Q: What does r2SCAN+rVV10 give for Rb2KLuBr6 (Pc)?
A: The density is 3.97 g/cm³, the energy above competing phases is 23 meV/atom and the cohesive energy is 3.65 eV/atom.

Task: estimate the r2SCAN+U result for monoclinic AlCrNaO$_5$ (P2$_1$) (spin polarisation off).
Answer: formation energy -2.27 eV per atom

Task: estimate the r2SCAN+rVV10 result for CuFeSe2 (Pna21).
Answer: volume 20.8 Å³ per atom
Experiment gives CuFeSe2 (P-42c) a volume of 21.12 Å³/atom (diffraction).

Q: What does DFT-PBE give for monoclinic AuF$_8$Sn (Cm)?
A: The volume is 19.8 Å³ per atom.

Q: What does DFT-PBE give for orthorhombic NbO$_7$Tb$_3$ (Amm2) (remark: 4f levels left out)?
A: The theoretical least direct gap is 2.87 eV.

Task: estimate the DFT-HSE06 result for rhombohedral B$_2$Ba$_2$CdO$_6$ (R$\bar{3}$m).
Answer: theoretical least direct gap 4.96 eV, density 5.57 g/cm³ and energy above competing phases 10 meV/atom

Task: estimate the DFT-r2SCAN result for rhombohedral AlB$_6$V$_2$ (R$\bar{3}$m) (spin polarisation off).
Answer: bulk modulus 259 GPa

Task: estimate the r2SCAN+U result for orthorhombic F$_7$LiNiV (C222$_1$).
Answer: largest atomic moment 1.72 μB, magnetisation 0.00 T and lead of parallel spins over the best other order -8 meV per magnetic atom

Task: estimate the DFT-PBE result for rhombohedral F$_6$FeTl$_3$ (R$\bar{3}$).
Answer: magnetic moment 0.00 μB per atom

Task: estimate the r2SCANh result for MgSnN2 (Pmc21).
Answer: theoretical band gap 2.10 eV
Measurements on MgSnN2 (alloy, Fm-3m) find a band gap of 2.3 eV.

Task: estimate the DFT-PBE result for tetragonal copper manganese arsenide (P4/nmm) (compare: mixture).
Answer: volume in PBE 14.47 Å³ per atom, formation energy in PBE -0.048 eV per atom and largest moment on an atom in PBE 3.27 μB

Q: What does DFT-r2SCAN give for B20 NiSi (P213)?
A: The magnetic moment is 0.00 μB per atom.